First-principles data

Crystal & Space group & experiment & Theory & Remark & Result \\
\hline
Fm-3m LuS(100) on Fm-3m SrO(100), fit 2 & - & - & r2SCAN+rVV10 & this method failed a lab check: work of separation & work of separation (WoS) 0.592 J/m² \\
Pbam Ru5Si3(010) on Fd-3m Ge(100), fit 2 & - & - & r2SCAN+rVV10 & - & minimum distance across the interface d_min 2.34 Å; dipole-induced potential shift at the interface -0.0983 eV \\
Pm-3m FeNi3(100) on Fm-3m KI(100) & - & - & r2SCAN+rVV10 & - & minimum distance across the interface d_min 2.99 Å; dipole-induced potential shift at the interface 2.35 eV \\
Ta4Ti2Ge2C3N & R-3m & - & DFT (r2SCAN) & - & volume per atom 12.7 A^3/atom \\
interface between Nb(110) and baddeleyite-type HfO2(−111) & - & - & r2SCAN+rVV10 & - & equilibrium interfacial distance d0 1.53 Å \\
SrCuSF & P4/nmm & volume = 16.94 Å³/atom (diffraction) & DFT (r2SCAN) & - & volume per atom 16.8 A^3/atom \\
sillenite-type Bi12SiO20(110) on top of antifluorite Na2Te(110) & - & - & r2SCAN+rVV10 with HSE06 band edges & - & valence band offset Ev(Bi12SiO20) − Ev(Na2Te) -0.808 eV; conduction band offset Ec(Bi12SiO20) − Ec(Na2Te) -0.158 eV \\
cubic ZnS(100) with a hexagonal Zn(0001) overlayer & - & - & r2SCAN+rVV10 & - & minimum distance across the interface d_min 2.52 Å; dipole-induced potential shift at the interface -0.368 eV \\